DFT results

compound; space group; system; measured; functional; remark; result
TeO3; P6322; Nb_Te, sublattice concentration 1/12; -; mBEEF; -; "cell spin magnetic moment 0.998 Bohr magnetons; largest local spin magnetic moment μ_spin 0.092 Bohr magnetons"
MgAgBi (110) surface; F-43m; 21.1 Å thick film; -; r2SCAN; -; electron work function 4.1 eV
B1 RbBr; -; I_Br, sublattice concentration 1/16; -; PBEsol; -; energy of substitution 0.5 eV
titanite-type CaGe2O5; C2/c; K substituting for Ca, 1 in 4; -; PBEsol; -; energy of substitution 5.3 eV
graţianite (MnBi2S4); -; Va_Bi⁰ (7-fold site), 28-atom supercell; -; PBEsol; not the ground state; "cell spin magnetic moment 17 Bohr magnetons; largest local spin magnetic moment μ_spin 4.023 Bohr magnetons"
Cs4H3Br; Pmmm; Va_Cs⁰ (site 1 of 3), 32-atom supercell; -; HSE12; -; "calculated max. energy gap near EF 3.556 eV; cell spin magnetic moment 1 Bohr magnetons; largest local spin magnetic moment μ_spin 0.178 Bohr magnetons"
ScZrCoSi2; C2/m; Va_Zr⁰, 30-atom supercell; -; optB88-vdW; -; N(E) within ~0.4 eV of EF 0.642 states/eV per atom
KZnSb; P-6m2; In_Zn, sublattice concentration 1/8; -; PBEsol; doubtful: the moment doesn't fit the electron count, so bands are partly filled on this k-mesh; "cell spin magnetic moment 0.548 Bohr magnetons; largest local spin magnetic moment μ_spin 0.047 Bohr magnetons"
Al8P2As3Sb3; Cm; Va_As⁰ (site 2 of 3), 32-atom supercell; -; r2SCAN+rVV10; doubtful; "cell spin magnetic moment 0.111 Bohr magnetons; largest local spin magnetic moment μ_spin 0.038 Bohr magnetons"
D019 MoCo3; -; Nb_Mo, sublattice concentration 1/6; -; SevenNet-0 (machine-learned potential); -; energy of substitution 0.0 eV
MgAgCl3; P-31m; Cu_Mg, sublattice concentration 1/6; -; PBEsol; -; energy of substitution 4.4 eV
CdSnO3; Pnma; Bi_Sn, 12.5% Bi-doped; undoped CdSnO3 (Pnma): optical gap = 3.0 eV (at an unstated temperature); HSE06; doubtful; calculated max. energy gap near EF 1.542 eV
BaSrSn3O8; Cm; -; -; rigid-ion Morse (force field); -; bulk modulus 91 GPa
Mo3S3I; R-3; neutral Mo vacancy, 28-atom cell; -; vdW-DF-C09; -; N(E) within ~0.4 eV of EF 0.438 states/eV per atom
In2Al3N5; R3m; neutral Al vacancy (site 2 of 3), 40-atom cell, from the pure elements; -; HSE06; doubtful: it includes the strain energy of another functional's geometry; formation energy E_f 9.6 eV
Rb2CuTaSe4; Fddd; (010) surface, 10.4 Å film; -; optB88-vdW; -; conduction band minimum below the vacuum level 3.4 eV